First-principles data

Task: estimate the r2SCAN result for hexagonal Rb3OI(11-20) surface (P6_3/mmc, #194) (film thickness 7.7 Å).
Answer: computed band gap 1.29 eV

Experimentally, CoBr2 (P-3m1) has a band gap of 3.0 eV (film, 1 layer, scanning tunnelling spectroscopy).
Task: estimate the HSE06 result for a two-dimensional crystal of trigonal CoBr2 (P-3m1, #164) (2 ML).
Answer: computed band gap 3.46 eV